Simulation summary

We ran PET-OMAD-S (machine-learned potential) on cubic AuSn (Fm-3m) and found that its enthalpy of formation is -0.09 eV atom⁻¹. In experiments on AuSn (Δ, P63/mmc), the formation enthalpy is -30.45 kJ/mol (273 K).

When SrHfP2O8 (P-3) is calculated with SevenNet-l3i5 (machine-learned potential), the bulk modulus K is 70 GPa.

We ran r2SCAN meta-GGA on rhombohedral SrNi₂Cd (R-3m) and found that its lowest zone-centre optic mode frequency (negative when imaginary) is 63.29 1/cm.

We ran DFT (PBEsol) on monoclinic Ag₂CaCl₄ (C2/m) and found that its enthalpy of formation is -1.29 eV atom⁻¹.

When H5NBr2 (Imm2) (at 6 GPa) is calculated with vdW-DF3-opt2, the lowest zone-centre optic mode frequency (negative when imaginary) is 100.2 1/cm.

We ran DFT (PBEsol) on rhombohedral ScAgSSe (R3m) and found that its enthalpy of formation is -1.19 eV atom⁻¹.

When monoclinic ordered In₀.₂₅Ga₀.₇₅Sb₀.₂₅As₀.₇₅ (Pm) is calculated with r2SCAN meta-GGA, the D_calc is 5.437 g/cm³, the nearest-neighbor distance averaged over all atoms is 2.496 angstrom, the unit-cell edge length a is 6.857 angstrom, the unit cell dimension b is 4.152 angstrom, the c lattice constant is 7.193 angstrom and the lattice parameter β (conventional cell) is 90.04 °.

When Rb4KAgTe2H2 (I4/mmm) is calculated with PET-MAD-S 1.6 (machine-learned potential), the V/N is 31.3 Å³ per atom.

When monoclinic Lu₂PdPtP₂ (Cm) is calculated with HSE12s, the N(E) within ~0.4 eV of EF is 0.289 states/eV per atom and the energy of mixing ΔE_mix (reference states: LuPtP and LuPdP, both in space group P-6m2) is 0.606 meV per atom.

When trigonal InGa₂Al₃Sb₆ (P3m1) (+2% biaxial strain in the (11-20) plane) is calculated with r2SCAN meta-GGA, the lowest zone-centre optic mode frequency (negative when imaginary) is 29.15 1/cm.

We ran DFT (PBEsol) on monoclinic Ca₅MgS₆ (C2/m) and found that its shear sound speed (polycrystalline) is 3.964 km s⁻¹ and its Debye temperature from elastic constants is 469.7 K.

We ran SOGGA on monoclinic Al₃BNP₃ (Cm) and found that its lowest zone-centre optic mode frequency (negative when imaginary) is 91.45 1/cm.

We ran TPSS on tetragonal LaNb₂Al₄ (I4/mmm) and found that its V/N is 19.3 Å³ per atom.

We ran r2SCAN meta-GGA on trigonal Zn₃Ga₂ (P-3m1) and found that its lowest zone-centre optic mode frequency (negative when imaginary) is 67.43 1/cm.

When monoclinic SrCaTi₂SnO₈ (Cm) is calculated with r2SCAN meta-GGA, the largest normal-mode wavenumber at the simulation cell's Brillouin-zone center is 682.7 1/cm.

When NaAlSbH (R3m) is calculated with DFT (PBEsol), the elastic stiffness c11 is 69.28 GPa, the elastic stiffness c12 is 21.92 GPa, the elastic stiffness c13 is 10.94 GPa, the elastic stiffness c33 is 45.17 GPa and the elastic stiffness c44 is -3.60 GPa.

We ran DFT (PBEsol) on MgCd2Te3 (Cmc21) (on the lattice of MgHg2Te3) (remark: without LO-TO splitting) and found that its highest phonon wavenumber at q = 0 (without LO–TO splitting) is 244 1/cm.

We ran SevenNet-0 (machine-learned potential) on trigonal AlSiO₃ (P-31m) and found that its bulk modulus K is 139 GPa.

We ran r2SCAN meta-GGA on Lu3ScS3O4 (Amm2) and found that its lowest zone-centre optic mode frequency (negative when imaginary) is 73.32 1/cm, its relative permittivity εr (electronic contribution, averaged over directions) is 6.054 and its n_avg (long-wavelength limit, mean over directions) is 2.461.

We ran MACE-MPA-0 (machine-learned potential) on rhombohedral NiPd₂Pt₃Sb₆ (R-3) and found that its V/N is 20.7 Å³ per atom.

When tetragonal Mg₂ScCu (I4/mmm) is calculated with HSE06 hybrid DFT, the N(E) within ~0.2 eV of EF is 0.583 states/eV per atom.

When rhombohedral ordered Mg₀.₇₅Hg₀.₂₅S₀.₅Se₀.₅ (R3m) is calculated with r2SCAN+D3(BJ), the V/N is 24.9 Å³ per atom.

We ran PET-OMat-S (machine-learned potential) on tetragonal Hf₄PbSiAs₆ (I-42m) and found that its bulk modulus K is 106 GPa.

When cubic SnS₂ (Fd-3m) (-1.2% uniaxial strain along [001]) is calculated with HSE06 hybrid DFT (remark: without LO-TO splitting), the highest phonon wavenumber at q = 0 (without LO–TO splitting) is 328 1/cm. In the lab, unstrained SnS2 (P-3m1) shows a highest zone-centre phonon of 339 cm⁻¹ (single crystal, room-temperature far-infrared reflectivity).

We ran DFT (PBEsol) on orthorhombic Ag₂Si (Immm) and found that its shear sound speed (polycrystalline) is 1.608 km s⁻¹ and its Debye temperature from elastic constants is 215.4 K.

When orthorhombic BaMg₂S₃ (Immm) is calculated with DFT (PBEsol), the hole eff. mass (directional harmonic avg.) is 0.486 m₀, the isotropic shear modulus μ (Hill approximation) is 32.52 GPa, the E_Hill is 82.34 GPa, the VRH Poisson's ratio is 0.266 and the isotropic aggregate VP is 5.423 km s⁻¹.

We ran DFT (PBEsol) on tetragonal ordered Cd₀.₄Zn₀.₆Te (I-4m2) and found that its me* is 0.07 m₀.

We ran SG4 on CsSnAlF6 (P1) (remark: doubtful: it includes the strain energy of another functional's geometry) and found that its enthalpy of formation is -2.91 eV atom⁻¹.

We ran SOGGA on orthorhombic SrS₃ (Aea2) and found that its V/N is 23.6 Å³ per atom.

When trigonal ordered Ta₀.₅Nb₀.₅SiC₂ (P3m1) (-4.5% biaxial strain in the (10-10) plane) is calculated with PET-OMat-S (machine-learned potential), the strain energy Es is 63.00 meV per atom and the mean in-plane stress σ∥ (positive = tensile) is -18.60 GPa.

When BiAs3S2Te4 (R3m) is calculated with rVV10, the enthalpy of formation is -0.09 eV atom⁻¹.

When rhombohedral PbB₂HfO₆ (R-3) is calculated with MS-B86bl, the hole eff. mass (directional harmonic avg.) is 1.742 m₀.